Calculated properties

Al4P2AsSb in Cm, (010) surface, 6.1 Å film; HSE06@PBE (remark: doubtful: the step to a band edge, which was taken from another method's bands, may not hold here); computed band-gap energy 0.84 eV
LiPN2 in I-42d, (110) surface, 4.8 Å film; HSE06@PBE; computed band-gap energy 4.29 eV
w-BN; GLLB-SC; computed band-gap energy 7.75 eV [lab value: BN (hexagonal, P63/mmc): band gap 6.0 eV (direct)]
Li8H6O6BrCl in Pm; r2SCAN+D3(BJ); computed band-gap energy 5.17 eV
Na₂CsBO₃ in Pmmn, #59; HSE06@PBE; computed band-gap energy 4.98 eV
KRbH₂(112̄0) surface in R3̄m, #166, 8.3 Å film; HSE06+D3(BJ); computed band-gap energy 3.14 eV
In₂AsSb(112̄0) surface in P3m1, #156, 9.0 Å film; HSE06; computed band-gap energy 1.41 eV [lab value: InAs0.50Sb0.50 (alloy, zinc blende, F-43m): band gap 0.11 eV (film, 5 K, magneto-infrared transmission)]
MgCdZn2O4 in Amm2; PBE; computed band-gap energy 0.74 eV